Q: What does PBE give for alpha-WO3 [P4/nmm, tetragonal] ((110) biaxial strain, ε = -3%)?
A: The volume is 14 A^3/atom.
When unstrained WO3 (P4/nmm) is measured, the volume is 13.83 Å³/atom (diffraction).

Task: estimate the LDA result for GaBNSb [R3m, rhombohedral].
Answer: volume 15 A^3/atom

Q: What does LDA (VWN) give for LiCuB2Si2 [P-3m1, trigonal]?
A: The electronic DOS in a window of about ±0.2 eV centered on the Fermi energy is 0.163 states/eV per atom.

Q: What does PBE give for Pb2ZrHfO6 [P4mm, tetragonal]?
A: The volume is 15 A^3/atom.

Task: estimate the PBEsol result for NbNiSi [F-43m, cubic].
Answer: K_0 192 GPa

Q: What does MS2 give for NbP [I4_1md, tetragonal] ((100) biaxial strain, ε = +1%)?
A: The theoretical band-gap energy is 0.0 eV.
As measured, unstrained NbP (non-centrosymmetric tetragonal, I41md) has a band gap of 0 eV (metallic, no gap).

Q: What does PBE+D3(BJ) give for NbW2MoSe8 [Pmm2] (+1.5% uniaxial strain along [001])?
A: The volume is 20 A^3/atom.

Q: What does PBE+D3(BJ) give for TaSnSe4 [P-3m1] (-3% biaxial strain in the (0001) plane)?
A: The a-axis lattice constant is 3.540 Å, the lattice constant c is 12.35 Å, the volumetric mass density is 7.626 g/cc, the mean NN distance is 2.634 Å, the minimum first-shell distance around Ta is 2.612 Å and the longest center-to-vertex distance in the Ta coordination polyhedron is 2.612 Å.

Q: What does MACE-MPA-0 (machine-learned potential) give for PtNi3GeSi3 [Pm, monoclinic]?
A: The G_Hill is 67.98 GPa, the polycrystalline Young's modulus (Hill) is 178.4 GPa, the Poisson's ratio (Voigt–Reuss–Hill average) is 0.312, the isotropic aggregate V_P is 5.499 km/s, the transverse sound velocity v_t of the polycrystalline aggregate is 2.875 km/s and the elastic Debye temperature θ_D is 403.9 K.

Q: What does PBE+D3(BJ) give for MoSeTe [P-3m1] (+3% biaxial strain in the (0001) plane)?
A: The volume is 23 A^3/atom.

Q: What does PBEsol give for In2AsSb [P3m1]?
A: The volume is 31 A^3/atom.

Task: estimate the LDA result for Ga2PAs [P3m1, trigonal] (uniaxial strain ε = -0.8% along [0001]).
Answer: volume 21 A^3/atom